Simulation summary

CaPtSn2O6 (Cmmm)
functional: r2SCAN, Reuss's bound at 300 K
r2SCAN-calculated K_Reuss at 300 K: 168.8 GPa

hexagonal diamond Si (P63/mmc)
functional: r2SCAN, Reuss's bound at 300 K
r2SCAN-calculated K_Reuss at 300 K: 95.0 GPa
expt.: Si (Fd-3m): bulk modulus = 97.9 GPa (298 K, adiabatic, Voigt-Reuss-Hill average)

Ta3Al3C (Fd-3m)
functional: r2SCAN, Reuss's bound at 300 K
r2SCAN-calculated K_Reuss at 300 K: 196.5 GPa

NiGaAl2 (Pnma)
functional: r2SCAN, Reuss's bound at 300 K
r2SCAN-calculated K_Reuss at 300 K: 113.4 GPa

Ba4Mo6O19 (I23)
functional: r2SCAN, Reuss's bound at 300 K
r2SCAN-calculated K_Reuss at 300 K: 112.1 GPa

RbNaMgCl4 (Pnma)
functional: r2SCAN, Reuss's bound at 300 K
r2SCAN-calculated K_Reuss at 300 K: 12.1 GPa

calcite-type aluminum orthoborate
functional: r2SCAN, Reuss's bound at 300 K
r2SCAN-calculated K_Reuss at 300 K: 211.7 GPa
expt.: bulk modulus = 207.2 GPa (synchrotron powder XRD in a diamond anvil cell at room temperature)

CaB2C16 (Cm)
functional: r2SCAN, Reuss's bound at 300 K
r2SCAN-calculated K_Reuss at 300 K: 30.5 GPa